Calculated properties

Task: estimate the PBEsol result for Co4 Hf3 Ir4 Rh1 in P2/m, No. 10.
Answer: net magnetic moment μ 0.1 μB per atom

Task: estimate the r2SCAN+D3(BJ) result for Pt1 Se6 Sn1 Ti1 in P3m1, No. 156.
Answer: R at 589 nm 44.48 %, n(589 nm) 3.772, optical extinction coefficient at a wavelength of 589 nm 2.098, n(193 nm) 2.307 and optical extinction coefficient at a wavelength of 193 nm 2.015

Q: What does r2SCAN give for Mg2 S1 Se2 Te1 Zn2 in Amm2, No. 38?
A: The theoretical bandgap is 1.5 eV.

Q: What does r2SCAN+SOC give for ScPd2Sb in Immm?
A: The density of states within about 0.4 eV of the Fermi energy is 0.240 states/eV per atom and the E − E(Fm3̄m) is -14.02 meV/atom.

Q: What does SevenNet-0 (machine-learned potential) give for Bi2O2Te in I4/mmm?
A: The ΔH_f is -0.9 eV atom⁻¹.

Q: What does r2SCAN+D3(BJ)-ATM give for C₁₀H₈I₂N₂Pt in C2/c, No. 15 (under 1 GPa pressure)?
A: The cell volume per atom is 12 Å³/atom.
When C10H8I2N2Pt (C2/c) at ambient pressure is measured, the volume is 13.24 Å³/atom (295 K, diffraction).

Q: What does r2SCAN give for FeCo5Ga4 in P4/mmm?
A: The density of states within about 0.2 eV of the Fermi energy is 0.352 states/eV per atom, the spin polarization near E_F is 44.61 % and the maximum local spin moment is 2.981 Bohr magnetons.

Task: estimate the HSE06 result for Na2 Se4 Sn1 Zn1 in I4̄2m, No. 121 (ordered I4̄2m structure with 33% unlike-atom pairs).
Answer: ρ 4.745 g/cc, avg. NN distance r_NN 2.677 Å, a-axis lattice constant 7.635 Å and cell length c 19.66 Å

Task: estimate the MS-B86bl result for chalcopyrite copper aluminum diselenide (biaxially strained by +3% in the (100) plane, cell otherwise fixed).
Answer: electron effective mass m* 0.13 m0

Task: estimate the HSE06 result for Ta1 Ti5 in P6̄2m, No. 189 (+2.4% [0001] uniaxial strain).
Answer: cell volume per atom 18 Å³/atom

Task: estimate the optB86b-vdW result for Ge2 O8 Ti1 Zr1 in I4̄, No. 82 (remark: doubtful).
Answer: directional harmonic mean hole mass ⟨1/m_h*⟩⁻¹ 1.620 m0

Task: estimate the r2SCAN+rVV10 result for Ni5 Pt1 Si3 in Amm2, No. 38.
Answer: density of states within about 0.2 eV of the Fermi energy 0.236 states/eV per atom